Computed values

| compound | space group | functional | result | measured |
|---|---|---|---|---|
| ReLiO4 | F-43m | HSE06 | computed direct band gap 6.14 eV | - |
| BaCO3 | P4bm | HSE06 | computed direct band gap 5.45 eV; theoretical density 4.73 g/cm3 | BaCO3 (witherite, Pnma): density 4.2865 g/cm³ |
| Na2TeO4 | Imma | HSE06 | computed direct band gap 3.07 eV; theoretical density 4.26 g/cm3; energy relative to competing phases 221 meV atom⁻¹ | Na2TeO4 (orthorhombic, Pbcn): density 4.28 g/cm³ (measured density) |
| ZnPN | Cc | HSEsol | computed direct band gap 3.39 eV; theoretical density 4.77 g/cm3; energy relative to competing phases 141 meV atom⁻¹ | - |
| double perovskite CrFeBi2O6 | - | HSE06 | computed direct band gap 2.59 eV | CrFeBi2O6 (alloy, R3c): band gap 2.7 eV (film, optical transmission) |
| MgZnC | F-43m | r²SCAN | computed direct band gap 0.98 eV | - |
| NaK2BP2 | C2/m | HSE06 | computed direct band gap 2.60 eV | - |
| K2P3 | Fmmm | HSE06 | computed direct band gap 1.30 eV | - |
| LuLa3O4Br4 | P4mm | HSE06 | computed direct band gap 5.47 eV; theoretical density 5.76 g/cm3; energy relative to competing phases 17 meV atom⁻¹ | - |
| K2C2O4 | Pbam | HSE06 | computed direct band gap 4.43 eV | - |
| LuNaTe2 | R-3m | HSE06 | computed direct band gap 3.23 eV | - |
| PdTl2Cl4 | P4/mmm | HSE06 | computed direct band gap 2.70 eV | - |
| CrNaRb2F5 | P4/mmm | HSE06 | computed direct band gap 4.09 eV; theoretical density 3.53 g/cm3 | - |
| TlAlSCl2 | Pnma | HSE06 | computed direct band gap 2.67 eV | - |
| LiRbS | P4/nmm | HSE06 | computed direct band gap 4.02 eV | - |
| Na6(C2)(CN2)2 | C2/m | HSE06 | computed direct band gap 5.43 eV | - |
| As2TeSe2 | Cm | HSE06 | computed direct band gap 1.28 eV | - |
| MgTe | Fm-3m | HSE06 | computed direct band gap 3.04 eV | MgTe (F-43m): band gap 3.6 eV |
| AuKTe2 | P4/mbm | HSEsol | computed direct band gap 1.59 eV; theoretical density 6.19 g/cm3; energy relative to competing phases -5 meV atom⁻¹ | - |
| VCsCl3 | P6_3/mmc | HSE06 | computed direct band gap 4.43 eV | - |
| AuTlS2 | C2/m | HSE06 | computed direct band gap 0.63 eV | - |
| Sb3O6TeCl | Cm | HSE06 | computed direct band gap 4.03 eV | - |
| Sr6N3H2Br | P-3m1 | r²SCANh | computed direct band gap 2.83 eV; theoretical density 4.22 g/cm3; energy relative to competing phases 4 meV atom⁻¹ | - |
| NaAcS2 | R-3m | HSEsol | computed direct band gap 3.92 eV; theoretical density 4.88 g/cm3; energy relative to competing phases 6 meV atom⁻¹ | - |